Calculated properties

Formula & Symmetry & Case & Functional & Remark & Result & lab value \\
\hline
BaPbZr₂O₆ & P4/mmm & - & DFT-PBEsol & - & elastic constant C33 326.8 GPa; elastic constant C44 70.08 GPa; Poisson's ratio (Hill average) 0.277; longitudinal speed of sound in a polycrystal 6.284 km/s; transverse speed of sound in a polycrystal 3.492 km/s; elastic Debye temperature 475.6 K & - \\
Ga₃PAs₂ & Imm2 & applied [010]–[100] shear of +3.38% & PBE+D3 & - & calculated smallest direct gap 0.611 eV & - \\
InN & P63/mmc & - & TPSS & - & volume 13 Å³ per atom & InN (P63mc): volume = 15.39 Å³/atom (diffraction) \\
Cs₂K₄Ni₂O₅ & P4₂/mnm & - & DFT (r2SCAN) & - & largest spin moment on one atom 1.360 μB & - \\
Fe2O3 & R-3c & -4.5% biaxial strain in the (0001) plane & DFT-PBEsol & - & lattice constant a 4.500 Å; lattice constant c 13.96 Å; density 6.501 g/cm³; mean distance to the nearest neighbour 1.844 Å; shortest distance from Fe to its first shell of neighbours 1.844 Å; longest distance from Fe to its first shell of neighbours 1.934 Å & unstrained Fe2O3 (γ (maghemite)): density = 5 g/cm³ \\
cobalt(IV) oxide (CoO₂) & - & two-dimensional crystal, uniaxially strained in-plane by +1.6%, normal to a shortest lattice vector & DFT-PBEsol & - & calculated band gap 0.0 eV & - \\
Ba4Se3S & Pm-3m & - & DFT-PBEsol & - & calculated band gap 1.8 eV & - \\
Ge₂As₂Te₅ & P-3m1 & biaxially strained by +2% in the (0001) plane & rev-vdW-DF2 & - & volume 28 Å³ per atom & - \\
copper(II) oxide (CuO) & P4₂/mmc & +2% strain along the [110] axis, no transverse cell relaxation & PET-MAD-S 1.6 (machine-learned potential) & without LO-TO splitting & top optical phonon 537 cm⁻¹ & unstrained CuO (monoclinic tenorite, C2/c): highest zone-centre phonon = 633.5 cm⁻¹ (powder, in situ Raman) \\
Hf₂Ta₃N₅ & R-3m & - & DFT-PBEsol & - & volume 11 Å³ per atom & - \\
NaBrF₂ & R-3m & - & PBE+SOC & - & calculated smallest direct gap 2.728 eV & - \\
InAgSe & P4/mmm & at 15 GPa & PET-MAD-S 1.6 (machine-learned potential) & - & volume 22 Å³ per atom & - \\
KSrCO₃F & P-6m2 & - & HSE06@PBE & - & calculated smallest direct gap 5.851 eV & optical gap = 6.36 eV (single crystal, UV transmission cut-off wavelength) \\
CsPbBr3 & Amm2 & -1.2% uniaxial strain along [010] & DFT (LDA) & - & calculated smallest direct gap 1.505 eV & - \\
BaCaTi₂O₆ & Amm2 & biaxially strained by -1.5% in the (001) plane & rigid-ion Morse (force field) & doubtful & energy relative to the unstrained cell 6.215 meV/atom; mean in-plane stress, positive in tension -5.615 GPa & - \\
PdVGeSi & Pm & - & RPBE & - & calculated band gap 0.0 eV & - \\